Task: estimate the r²SCAN+D3(BJ) result for monoclinic C2H5N7O4 (P2_1/c) (at 1.5 GPa).
Answer: volume 9 Å³/atom
In the lab, C2H5N7O4 (P21/c) at ambient pressure shows a volume of 9.37 Å³/atom (153 K, diffraction).

Task: estimate the r2SCAN meta-GGA result for B2 HfRu (Pm-3m) (-1.5% uniaxial strain along [111]).
Answer: volume 17 Å³/atom
Experimentally, unstrained HfRu (Pm-3m) has a volume of 16.90 Å³/atom (diffraction).

Q: What does r2SCAN meta-GGA give for In8Ge3 (C2/m)?
A: The volume is 24 Å³/atom.

Q: What does r2SCAN meta-GGA give for tetragonal FrCsPtH2 (P4/mmm)?
A: The volume is 27 Å³/atom.

Task: estimate the rVV10 result for NbW2Se2Te4 (P3m1).
Answer: volume 26 Å³/atom

Q: What does PET-MAD-S 1.6 (machine-learned potential) give for Sn5Ge4Si7 (Pm)?
A: The volume is 25 Å³/atom.

Task: estimate the SevenNet-0 (machine-learned potential) result for Sc2IrAgAl4 (Amm2).
Answer: volume 18 Å³/atom

Task: estimate the PET-OMat-S (machine-learned potential) result for Hf4FeCu3 (Pmmm) (+0.8% biaxial strain in the (001) plane).
Answer: volume 17 Å³/atom

Task: estimate the DFT (PBEsol) result for orthorhombic Nb2FeIr3 (Cmmm).
Answer: volume 14 Å³/atom

Q: What does r2SCAN meta-GGA give for NaK5P2 (P3m1)?
A: The volume is 33 Å³/atom.

Task: estimate the Stillinger-Weber (force field) result for hexagonal ZnSe (zinc selenide) (P6_3mc) (-1.6% uniaxial strain along [11-20]).
Answer: volume 23 Å³/atom
Experiment gives unstrained ZnSe (F-43m) a volume of 22.55 Å³/atom (diffraction).

Task: estimate the r2SCAN meta-GGA result for orthorhombic ZrIrSi (Pnma).
Answer: volume 16 Å³/atom

Task: estimate the SevenNet-0 (machine-learned potential) result for tetragonal IrRh2Pt12 (I4/m).
Answer: volume 15 Å³/atom

Q: What does DFT (PBEsol) give for D022 VNi3?
A: The volume is 11 Å³/atom.
Experimentally, it has a volume of 11.14 Å³/atom (diffraction).

Q: What does HSE06+D3 give for monoclinic C6H10F6N2Si (P2/c) (at 8 GPa)?
A: The volume is 8 Å³/atom.
Measurements on C6H10F6N2Si (P2/c) at ambient pressure find a volume of 9.40 Å³/atom (100 K, diffraction).

Task: estimate the PET-OMat-S (machine-learned potential) result for cubic ScNbZn4 (F-43m).
Answer: volume 16 Å³/atom